At the r²SCAN level, LuGaO3 in P63cm (temperature: 300) shows a maximum directional lattice thermal conductivity at room temperature from the Boltzmann transport equation with r2SCAN of 17.21 W/(m·K), an average lattice thermal conductivity κL at room temperature without isotope scattering (Boltzmann transport equation, r2SCAN) of 15.39 W/(m·K), a four-phonon contribution to the total scattering rate of heat-carrying phonons at room temperature (BTE, r2SCAN) of 3.0 %, a cutoff MFP giving half of the total lattice thermal conductivity at room temperature by the BTE with the r2SCAN meta-GGA of 140.1 nm, a lattice contribution to the thermal conductivity along a at room temperature (Boltzmann transport, r2SCAN functional) of 14.25 W/(m·K) and a r2SCAN lattice thermal conductivity κL in the b direction at room temperature from the phonon Boltzmann equation of 14.25 W/(m·K).
At the r²SCAN level, Ti6Ga2O in Fm-3m shows a maximum directional lattice thermal conductivity at room temperature from the Boltzmann transport equation with r2SCAN of 12.88 W/(m·K) and a r2SCAN lattice thermal conductivity for 50 nm grains normalized to the bulk value at room temperature of 61 %.
In experiments on AlTaO4 (C2/m), the thermal conductivity is 3.9 W/(m K) (polycrystal, 94.5% dense, 298 K, laser flash with DSC heat capacity). At the r²SCAN level, AlTaO4 in P2/c (temperature: 300) shows a maximum directional lattice thermal conductivity at room temperature from the Boltzmann transport equation with r2SCAN of 13.56 W/(m·K), an average lattice thermal conductivity κL at room temperature without isotope scattering (Boltzmann transport equation, r2SCAN) of 11.35 W/(m·K), a four-phonon contribution to the total scattering rate of heat-carrying phonons at room temperature (BTE, r2SCAN) of 3.1 %, a cutoff MFP giving half of the total lattice thermal conductivity at room temperature by the BTE with the r2SCAN meta-GGA of 47.8 nm, a lattice contribution to the thermal conductivity along a at room temperature (Boltzmann transport, r2SCAN functional) of 12.42 W/(m·K) and a r2SCAN lattice thermal conductivity κL in the b direction at room temperature from the phonon Boltzmann equation of 8.09 W/(m·K).
Experimentally, MoS2 (P63/mmc) has a thermal conductivity of 110 W/(m K) (in the basal plane, 295 K, time-resolved magneto-optic Kerr effect). According to r2SCAN+rVV10, 2H-MoS2 (temperature: 300) has a maximum directional lattice thermal conductivity at room temperature from the Boltzmann transport equation with r2SCAN of 98.85 W/(m·K), an average lattice thermal conductivity κL at room temperature without isotope scattering (Boltzmann transport equation, r2SCAN) of 80.70 W/(m·K), a four-phonon contribution to the total scattering rate of heat-carrying phonons at room temperature (BTE, r2SCAN) of 2.7 %, a cutoff MFP giving half of the total lattice thermal conductivity at room temperature by the BTE with the r2SCAN meta-GGA of 156.5 nm, a lattice contribution to the thermal conductivity along a at room temperature (Boltzmann transport, r2SCAN functional) of 98.85 W/(m·K) and a r2SCAN lattice thermal conductivity κL in the b direction at room temperature from the phonon Boltzmann equation of 98.85 W/(m·K).
According to r²SCAN, YNbCo2Sb2 in P-4m2 (temperature: 300) has a maximum directional lattice thermal conductivity at room temperature from the Boltzmann transport equation with r2SCAN of 11.70 W/(m·K), an average lattice thermal conductivity κL at room temperature without isotope scattering (Boltzmann transport equation, r2SCAN) of 11.32 W/(m·K), a four-phonon contribution to the total scattering rate of heat-carrying phonons at room temperature (BTE, r2SCAN) of 5.5 %, a cutoff MFP giving half of the total lattice thermal conductivity at room temperature by the BTE with the r2SCAN meta-GGA of 23.4 nm, a lattice contribution to the thermal conductivity along a at room temperature (Boltzmann transport, r2SCAN functional) of 11.70 W/(m·K) and a r2SCAN lattice thermal conductivity κL in the b direction at room temperature from the phonon Boltzmann equation of 11.70 W/(m·K).
According to r²SCAN, Au2InGaTe4 in I-4 has a maximum directional lattice thermal conductivity at room temperature from the Boltzmann transport equation with r2SCAN of 2.90 W/(m·K).
At the r²SCAN level, Ga3Al5O12 in Pm (temperature: 300) shows a maximum directional lattice thermal conductivity at room temperature from the Boltzmann transport equation with r2SCAN of 32.01 W/(m·K), an average lattice thermal conductivity κL at room temperature without isotope scattering (Boltzmann transport equation, r2SCAN) of 21.77 W/(m·K), a four-phonon contribution to the total scattering rate of heat-carrying phonons at room temperature (BTE, r2SCAN) of 2.9 %, a cutoff MFP giving half of the total lattice thermal conductivity at room temperature by the BTE with the r2SCAN meta-GGA of 70.8 nm, a lattice contribution to the thermal conductivity along a at room temperature (Boltzmann transport, r2SCAN functional) of 13.77 W/(m·K) and a r2SCAN lattice thermal conductivity κL in the b direction at room temperature from the phonon Boltzmann equation of 32.01 W/(m·K).
At the r2SCAN+rVV10 level, Mo3Te2Se4 in C2/c (temperature: 300) shows a maximum directional lattice thermal conductivity at room temperature from the Boltzmann transport equation with r2SCAN of 30.70 W/(m·K), an average lattice thermal conductivity κL at room temperature without isotope scattering (Boltzmann transport equation, r2SCAN) of 22.04 W/(m·K), a four-phonon contribution to the total scattering rate of heat-carrying phonons at room temperature (BTE, r2SCAN) of 1.9 %, a cutoff MFP giving half of the total lattice thermal conductivity at room temperature by the BTE with the r2SCAN meta-GGA of 163.0 nm, a lattice contribution to the thermal conductivity along a at room temperature (Boltzmann transport, r2SCAN functional) of 30.70 W/(m·K) and a r2SCAN lattice thermal conductivity κL in the b direction at room temperature from the phonon Boltzmann equation of 30.48 W/(m·K).
At the r²SCAN level, KLuMg6S8 in P-3m1 (temperature: 300) shows a maximum directional lattice thermal conductivity at room temperature from the Boltzmann transport equation with r2SCAN of 13.41 W/(m·K), an average lattice thermal conductivity κL at room temperature without isotope scattering (Boltzmann transport equation, r2SCAN) of 10.14 W/(m·K), a four-phonon contribution to the total scattering rate of heat-carrying phonons at room temperature (BTE, r2SCAN) of 10.0 %, a cutoff MFP giving half of the total lattice thermal conductivity at room temperature by the BTE with the r2SCAN meta-GGA of 31.7 nm, a lattice contribution to the thermal conductivity along a at room temperature (Boltzmann transport, r2SCAN functional) of 13.41 W/(m·K) and a r2SCAN lattice thermal conductivity κL in the b direction at room temperature from the phonon Boltzmann equation of 13.41 W/(m·K).
According to r²SCAN, antifluorite Mg2Ge in Fm-3m has a maximum directional lattice thermal conductivity at room temperature from the Boltzmann transport equation with r2SCAN of 10.11 W/(m·K).
At the r²SCAN level, YZrO3 in C2 shows a maximum directional lattice thermal conductivity at room temperature from the Boltzmann transport equation with r2SCAN of 2.91 W/(m·K) and a r2SCAN lattice thermal conductivity for 50 nm grains normalized to the bulk value at room temperature of 67 %.
At the r²SCAN level, Rb4Ga4Ge19 in P-43n (temperature: 300) shows a maximum directional lattice thermal conductivity at room temperature from the Boltzmann transport equation with r2SCAN of 4.28 W/(m·K), an average lattice thermal conductivity κL at room temperature without isotope scattering (Boltzmann transport equation, r2SCAN) of 4.40 W/(m·K), a r2SCAN four-phonon scattering fraction for heat-carrying modes at room temperature of 8 %, a cutoff MFP giving half of the total lattice thermal conductivity at room temperature by the BTE with the r2SCAN meta-GGA of 106.5 nm, a lattice contribution to the thermal conductivity along a at room temperature (Boltzmann transport, r2SCAN functional) of 4.28 W/(m·K) and a r2SCAN lattice thermal conductivity κL in the b direction at room temperature from the phonon Boltzmann equation of 4.28 W/(m·K).
At the r²SCAN level, GaSbO4 in I41md (temperature: 300) shows a maximum directional lattice thermal conductivity at room temperature from the Boltzmann transport equation with r2SCAN of 27.82 W/(m·K), an average lattice thermal conductivity κL at room temperature without isotope scattering (Boltzmann transport equation, r2SCAN) of 25.04 W/(m·K), a four-phonon contribution to the total scattering rate of heat-carrying phonons at room temperature (BTE, r2SCAN) of 3.1 %, a cutoff MFP giving half of the total lattice thermal conductivity at room temperature by the BTE with the r2SCAN meta-GGA of 65.5 nm, a lattice contribution to the thermal conductivity along a at room temperature (Boltzmann transport, r2SCAN functional) of 23.28 W/(m·K) and a r2SCAN lattice thermal conductivity κL in the b direction at room temperature from the phonon Boltzmann equation of 23.28 W/(m·K).
According to r²SCAN, In2Ga4O9 in P63/mcm (temperature: 300) has a maximum directional lattice thermal conductivity at room temperature from the Boltzmann transport equation with r2SCAN of 10.95 W/(m·K), an average lattice thermal conductivity κL at room temperature without isotope scattering (Boltzmann transport equation, r2SCAN) of 11.07 W/(m·K), a four-phonon contribution to the total scattering rate of heat-carrying phonons at room temperature (BTE, r2SCAN) of 3.5 %, a cutoff MFP giving half of the total lattice thermal conductivity at room temperature by the BTE with the r2SCAN meta-GGA of 64.4 nm, a lattice contribution to the thermal conductivity along a at room temperature (Boltzmann transport, r2SCAN functional) of 10.95 W/(m·K) and a r2SCAN lattice thermal conductivity κL in the b direction at room temperature from the phonon Boltzmann equation of 10.95 W/(m·K).
According to r²SCAN, AlC2P in P-4m2 (temperature: 300, grain: 20) has a maximum directional lattice thermal conductivity at room temperature from the Boltzmann transport equation with r2SCAN of 298.11 W/(m·K), an average lattice thermal conductivity κL at room temperature without isotope scattering (Boltzmann transport equation, r2SCAN) of 280.29 W/(m·K), a four-phonon contribution to the total scattering rate of heat-carrying phonons at room temperature (BTE, r2SCAN) of 2.0 %, a cutoff MFP giving half of the total lattice thermal conductivity at room temperature by the BTE with the r2SCAN meta-GGA of 217.1 nm, a lattice contribution to the thermal conductivity along a at room temperature (Boltzmann transport, r2SCAN functional) of 298.11 W/(m·K) and a r2SCAN lattice thermal conductivity κL in the b direction at room temperature from the phonon Boltzmann equation of 298.11 W/(m·K).
According to r²SCAN, CsKPdC2 in P41212 (temperature: 300) has a maximum directional lattice thermal conductivity at room temperature from the Boltzmann transport equation with r2SCAN of 2.73 W/(m·K), an average lattice thermal conductivity κL at room temperature without isotope scattering (Boltzmann transport equation, r2SCAN) of 2.06 W/(m·K), a four-phonon contribution to the total scattering rate of heat-carrying phonons at room temperature (BTE, r2SCAN) of 17.8 %, a cutoff MFP giving half of the total lattice thermal conductivity at room temperature by the BTE with the r2SCAN meta-GGA of 6.5 nm, a lattice contribution to the thermal conductivity along a at room temperature (Boltzmann transport, r2SCAN functional) of 2.73 W/(m·K) and a r2SCAN lattice thermal conductivity κL in the b direction at room temperature from the phonon Boltzmann equation of 2.73 W/(m·K).